Crystal & Symmetry & Case & expt. & Theory & Remark & Result \\
\hline
orthorhombic TiSiO$_{4}$ & Cmmm & uniaxial strain ∥ [001]: +3% & - & revPBE & - & computed band gap 1.10 eV \\
CdI2-type PtSe$_{2}$ & - & (0001)-plane biaxial strain: +1.6% & unstrained PtSe2 (P-3m1): volume = 20.18 Å³/atom (diffraction) & PBE+D3(BJ) & - & volume 20.0 Å³ per atom \\
tetragonal Sr$_{2}$SnTiO$_{6}$ (strontium tin titanium oxide) & P4/mmm & - & - & mBJ & - & computed band gap 2.98 eV \\
monoclinic Li$_{4}$Co$_{3}$OF$_{8}$ & Cm & (100)-plane biaxial strain: -1% & - & r2SCAN meta-GGA & - & volume 9.2 Å³ per atom \\
In3GaTeSe3 & P3m1 & - & - & PBE+D3(BJ) & - & lattice constant a 4.037 Å; lattice constant c 16.77 Å; density 5.462 g/cm³; mean distance to the nearest neighbour 2.650 Å; shortest distance from Te to its first shell of neighbours 2.799 Å; longest distance from Te to its first shell of neighbours 2.799 Å \\
perovskite LaLuO$_{3}$ & - & (010)-plane biaxial strain: +0.8% & - & DFT (PBEsol) & - & lattice constant a 6.027 Å; lattice constant b 8.270 Å; lattice constant c 5.830 Å; density 8.272 g/cm³; mean distance to the nearest neighbour 2.236 Å; shortest distance from La to its first shell of neighbours 2.357 Å \\
GeSb$_{2}$Se$_{4}$ & - & free-standing 2D crystal & - & DFT (PBEsol) & - & mean distance to the nearest neighbour 2.754 Å; height between the outermost atoms 10.30 Å; lattice constant a 3.947 Å; mean distance from the Se site to its first shell of neighbours 2.861 Å \\
rocksalt InN & - & - & - & PBE+rVV10L & - & density of states within about 0.2 eV of the Fermi level 0.014 states/eV per atom \\
monoclinic Ba$_{2}$Ni$_{5}$Ge$_{4}$ (barium nickel germanide) & C2/m & (010)-plane biaxial strain: +0.8% & - & r2SCAN meta-GGA & - & density of states within about 0.4 eV of the Fermi level 0.561 states/eV per atom; energy relative to the unstrained cell 1.125 meV/atom; mean in-plane stress, positive in tension 1.214 GPa \\
monoclinic SrAg$_{4}$SnO$_{4}$ (strontium silver tin oxide) & C2 & - & - & DFT (PBE) & - & formation energy -0.89 eV per atom \\
HfV2C2Si & P3m1 & - & - & MACE-MPA-0 (machine-learned potential) & - & formation energy -0.47 eV per atom \\
MgCd2ZnO4 & Pm & +1% uniaxial strain along [001] & - & DFT (PBEsol) & - & computed band gap 0.49 eV \\
Pb2Si2Ge3C & Fmm2 & - & - & rev-vdW-DF2 & doubtful: it includes the strain energy of another functional's geometry & formation energy 0.43 eV per atom \\
ScMn4Al8 & I4/mmm & - & - & revPBE & - & density of states within about 0.4 eV of the Fermi level 0.705 states/eV per atom \\
monoclinic Sc$_{3}$Al$_{2}$N$_{5}$ (scandium aluminum nitride) & C2/m & uniaxial strain ∥ [100]: +1.5%, transverse dimensions constant & - & DFT (PBEsol) & - & energy relative to the unstrained cell 3.129 meV/atom; uniaxial stress, positive in tension 6.874 GPa \\
tetragonal ScInN$_{2}$ (scandium indium nitride) & P4/mmm & - & - & r2SCAN meta-GGA & - & shear modulus (Hill average) 126.5 GPa; Young's modulus (Hill average) 312.9 GPa; elastic constant C11 395.7 GPa; elastic constant C12 75.66 GPa; elastic constant C13 130.9 GPa \\
trigonal LaLuSc$_{2}$O$_{6}$ (lanthanum lutetium scandium oxide) & P$\bar{3}$m1 & - & - & r2SCAN meta-GGA & - & formation energy -3.79 eV per atom \\
orthorhombic NaBaCo$_{2}$F$_{7}$ (sodium barium cobalt fluoride) & Imma & - & - & PBE+U & - & formation energy -2.97 eV per atom \\
Hf1 Ni2 Sb2 Sr1 & R3m, No. 160 & under uniaxial strain of +2% in the [1$\bar{1}$00] direction, other dimensions fixed & - & SevenNet-0 (machine-learned potential) & - & energy relative to the unstrained cell 3.327 meV/atom; uniaxial stress, positive in tension 2.233 GPa \\
monoclinic Ta$_{4}$NbWCN$_{5}$ & Pm & uniaxial strain ∥ [010]: +1.5% & - & BLYP & - & density of states within about 0.4 eV of the Fermi level 0.157 states/eV per atom \\
orthorhombic HfIr$_{3}$Rh$_{3}$As$_{4}$ (hafnium iridium rhodium arsenide) & Amm2 & (100)-plane biaxial strain: -1% & - & MACE-MPA-0 (machine-learned potential) & - & volume 15.8 Å³ per atom \\
ZrTiO4 & P-4m2 & - & ZrTiO4 (Pbcn): formation enthalpy = -2024.1 kJ/mol (298 K) & WC & doubtful: it includes the strain energy of another functional's geometry & formation energy -3.28 eV per atom \\
tetragonal LiFe$_{2}$ZnAs$_{2}$ (lithium iron zinc arsenide) & P4mm & - & - & MACE-MPA-0 (machine-learned potential) & without LO-TO splitting & highest zone-center phonon frequency 387 cm⁻¹ \\
monoclinic WNbTe4 & P21/m, no. 11 & - & - & LAK & doubtful: it includes the strain energy of another functional's geometry & formation energy -0.13 eV per atom \\
hexagonal ScAl$_{2}$As$_{3}$ (scandium aluminum arsenide) & P$\bar{6}$m2 & - & - & DFT (PBEsol) & - & density of states within about 0.2 eV of the Fermi level 0.236 states/eV per atom \\
monoclinic Al$_{5}$PAs$_{4}$ & Cm & - & - & PET-OMat-S+D3(BJ) (machine-learned potential) & - & formation energy -0.44 eV per atom \\
trigonal Sn$_{5}$Ge$_{3}$C$_{4}$ & P3m1 & - & - & MACE-MPA-0 (machine-learned potential) & - & formation energy 0.54 eV per atom \\
tetragonal YNi$_{2}$Si$_{2}$ (yttrium nickel silicide) & I4/mmm & P = 2 GPa & - & PW91 & - & computed band gap 0.00 eV \\
tetragonal Ca$_{2}$TiSiO$_{6}$ & P4/mmm & - & - & MACE-MPA-0 (machine-learned potential) & - & formation energy -3.11 eV per atom \\
orthorhombic GeHf$_{2}$O$_{6}$ & C222 & under biaxial strain of +2% in the (100) plane, other dimensions fixed & - & r2SCAN meta-GGA & - & mean electron effective mass 0.66 electron masses \\
orthorhombic Lu-Y-Zr-Ta compound LuYZrTa & Pmm2 & under biaxial strain of -2.25% in the (001) plane, other dimensions fixed & - & r2SCAN meta-GGA & - & density of states within about 0.2 eV of the Fermi level 0.967 states/eV per atom; mean Fermi velocity 2.666 10⁵ m/s; energy relative to the unstrained cell 16.14 meV/atom; mean in-plane stress, positive in tension -4.499 GPa \\
In3PAsBi & Imm2 & - & - & DFT-LDA & without LO-TO splitting & highest zone-center phonon frequency 288 cm⁻¹ \\